Calculated properties

formula	space group	system	experimental value	method	theoretical VBM–CBM gap [eV]
Mo2CoPtSi2	R-3m, rhombohedral	-	-	PBEsol	0.00
AlAg	C2/m, monoclinic	on the lattice of AlCu	-	PBEsol	0.00
TiWO5	Amm2, orthorhombic	+1.5% biaxial strain in the (100) plane	-	LDA	0.00
CdZnSeTe	Pmm2	-0.8% biaxial strain in the (100) plane	-	B3LYP	1.71
TlBr	Fm-3m, cubic	on the lattice of TlI	unstrained TlBr (CsCl type, Pm-3m): band gap 2.7 eV (approximate)	HSE06	3.31
In2GaAl3N6	P3m1, trigonal	at 5 GPa	-	HSE06@PBE	2.21
B4 MgO	-	-	MgO (magnesia, Fm-3m): band gap 7.8 eV	LDA	3.23
MgAl	P4/mmm, tetragonal	-	MgAl (phase not stated): band gap 0 eV (metallic, no gap)	PBEsol	0.00
ZrNbC	P2/m, monoclinic	-	-	SCAN	0.00
ordered Ga0.75Al0.25N	P3m1, trigonal	-	Ga0.75Al0.25N (alloy, P63mc): band gap 3.95 eV (film, 106 nm, 300 K, spectroscopic ellipsometry)	HSE06@PBE	3.39
alpha-CaAlF5	-	-	-	PBE0@PBE	10.18
AlB3As4	Imm2, orthorhombic	-	-	LAK	0.00